DFT results

Q: What does LDA give for WMoS2Te2 (Cm) ((100)-plane biaxial strain: +0.75%)?
A: The volume is 21 Å³/atom.

Task: estimate the GGA-PBE result for praseodymium zinc carbide (Pr3ZnC) (Pm-3m).
Answer: volume 25 Å³/atom

Task: estimate the PBE+U result for Bi2Ni4O9 (P21).
Answer: volume 13 Å³/atom

Task: estimate the PET-MAD-S 1.6 (machine-learned potential) result for Zn2SSe (P-4m2).
Answer: volume 21 Å³/atom

Q: What does GGA-PBE give for the Ti-Ta compound TiTa (R-3m)?
A: The volume is 18 Å³/atom.

Task: estimate the GGA-PBEsol result for indium aluminum nitride (InAlN2) (P3m1) ((11-20)-plane biaxial strain: -2%).
Answer: volume 13 Å³/atom

Q: What does GGA-PBEsol give for β-HgS?
A: The volume is 26 Å³/atom.
In the lab, it shows a volume of 25.05 Å³/atom (diffraction).

Task: estimate the GGA-PBE result for InGa5PAs5 (Cm) ((010)-plane biaxial strain: +3%).
Answer: volume 25 Å³/atom